Formula  Symmetry  Case  Theory  Result  measured
orthorhombic HgCd<sub>2</sub>Se<sub>2</sub>S  Cmc2<sub>1</sub>  -  r²SCAN+rVV10  computed band gap 0.64 eV  -
monoclinic Ca<sub>2</sub>Si<sub>2</sub>AsP<sub>3</sub>  C2  -  HSE06  formation energy -0.72 eV per atom  -
triclinic Sc<sub>4</sub>Hf<sub>3</sub>O<sub>12</sub>  P-1  start: r²SCAN  GW (G0W0 from r²SCAN)  computed band gap 6.71 eV  -
tetragonal CaPd<sub>4</sub>Sn<sub>2</sub>  P4<sub>2</sub>/mnm  -  r²SCAN  net magnetic moment 0.00 μB per atom  -
SrCaU2O8  R-3m  Rh on Sr's site  the study of a defect (r²SCAN, against HSE06's band edges)  defect's formation energy in mid-gap, under the growth that favours it 1.12 eV  -
InAlP2  P-4m2  Si on P's site  the study of a defect (r²SCAN, along one configuration coordinate)  defect's Huang-Rhys factor 7.2; room-temperature width of the acceptor's emission band 0.28 eV  -
tetragonal MnSi<sub>2</sub>  P4/mmm  -  OFR2  density 4.82 g/cm³; states at Fermi level 0.43 per eV per atom  MnSi2 (phase not stated): density = 5.24 g/cm³ (286 K)
orthorhombic Ba<sub>2</sub>In<sub>2</sub>O<sub>5</sub>  -  -  DD-r²SCANH with spin-orbit coupling  computed band gap 3.10 eV  optical gap = 2.94 eV (at an unstated temperature, by diffuse reflectance spectroscopy, on a polycrystal)
monoclinic Y<sub>2</sub>Ge<sub>2</sub>O<sub>7</sub>  P2<sub>1</sub>/c  -  HSE06  computed band gap 5.76 eV  -
monoclinic MgZn<sub>3</sub>O<sub>4</sub>  Cm  -  HSE06  computed band gap 3.10 eV  MgZn3O4 (alloy, P63mc): band gap = 3.83 eV (film, optical absorption)
orthorhombic ZnSiAsP  I2<sub>1</sub>2<sub>1</sub>2<sub>1</sub>  -  r²SCAN+rVV10  electrons' distance to the next band at their edge 0.58 eV; holes' least distance to the next band, among the states near their edge 0.02 eV; hole mass in the lightest direction 0.39 mₑ; hole mass in the heaviest direction 0.46 mₑ; distance from the holes' edge to the other spin's 0.00 eV; holes' distance to the next band at their edge 0.07 eV  -
BaMgO2  Pnma  (001) surface  the study of adsorption in HSE06+D4 (starting from r²SCAN's structures)  adsorption energy of F by HSE06+D4 0.198 eV  -
LiHg3  P63/mmc  -  r²SCAN  shear modulus 7 GPa; Young's modulus 20 GPa  -
trigonal Mg<sub>2</sub>Ga<sub>2</sub>Se<sub>4</sub>S  P-3m1  -  r²SCAN+rVV10  bulk modulus 41 GPa  -
orthorhombic La<sub>2</sub>TiO<sub>5</sub>  -  -  r²SCAN, with faces that a learned potential relaxed and DFT didn't  formation energy of a 5 nm particle, from slabs that a learned potential relaxed and DFT didn't -3.548 eV per atom  -
(010) monoclinic BeAl<sub>2</sub>SiN<sub>4</sub> surface  Pc  -  HSE06, as a correction to r²SCAN  ionisation energy by HSE06 at the most stable face 6.73 eV; electron affinity by HSE06 0.31 eV  -
Lu11HfSb3SiO28  C2/m  -  HSEsol  computed band gap with spin-orbit coupling 4.80 eV; density 9.31 g/cm³; energy above competing phases 41 meV/atom  -
(103) tetragonal CdBeTe<sub>2</sub> surface  I-42d  -  r²SCAN+rVV10  surface energy 0.59 J/m²  -
InAlBi2  I-42d  -  r²SCAN+rVV10  net magnetic moment 0.00 μB per atom  -
orthorhombic Sb<sub>2</sub>Se<sub>2</sub>S  Pnma  -  r²SCAN+rVV10  density 5.45 g/cm³; energy above competing phases 5 meV/atom; cohesive energy 3.09 eV/atom  -
(010) monoclinic Fe<sub>5</sub>Co<sub>4</sub>Ge surface  C2/m  slab: large  r²SCAN  adsorption energy of O by r2SCAN -0.973 eV  -
tetragonal Cd<sub>3</sub>BeS<sub>4</sub>  I-42m  -  HSE06  formation energy -0.84 eV per atom  -
(11-2) monoclinic La<sub>5</sub>Ir<sub>2</sub>O<sub>12</sub> surface  C2/m  -  r²SCAN  adsorption energy of H by r2SCAN -1.01 eV  -
KGeP  P63mc  -  r²SCAN+rVV10  shear modulus 29 GPa; Young's modulus 71 GPa  -